DFT results

Crystal  Symmetry  Case  Theory  Remark  Volume [A^3/atom]  observed
Sn2CGe  P-4m2  -  GGA-PBEsol  -  22  -
RuNiAl2  P21  -  GGA-PBEsol  -  13  -
LuS (lutetium monosulfide)  P63/mmc  -  PET-MAD-S 1.6 (machine-learned potential)  -  20  LuS (Fm-3m): volume = 18.82 Å³/atom (diffraction)
In3Al3N5P  P3m1  +1.6% biaxial strain in the (0001) plane  r²SCAN  -  14  -
HfSnO4  Cmmm  +1% uniaxial strain along [010]  MACE-MPA-0 (machine-learned potential)  -  13  -
TiCoCu2  P4mm  +0.5% biaxial strain in the (001) plane  EAM (force field)  doubtful: it relaxed to a cell whose proportions differ from the given one's by over 8%  13  -
Nb2CN  R-3m  -0.8% uniaxial strain along [0001]  PET-MAD-S 1.6 (machine-learned potential)  -  11  -
MoSi2-type Hf2Cu  -  -  GGA-PBEsol  -  18  volume = 18.64 Å³/atom (diffraction)
ordered Sc0.5In0.5N  P-3m1  -  PET-OMat-S+D3(BJ) (machine-learned potential)  -  12  -
InS  F-43m  -  r²SCAN  -  31  InS (Pnnm): volume = 23.29 Å³/atom (diffraction)
Si7C  P3m1  -1.6% uniaxial strain along [11-20]  Tersoff (force field)  -  17  -
α-cristobalite silicon dioxide  -  -  SevenNet-l3i5 (machine-learned potential)  -  15  volume = 14.36 Å³/atom (301 K, diffraction)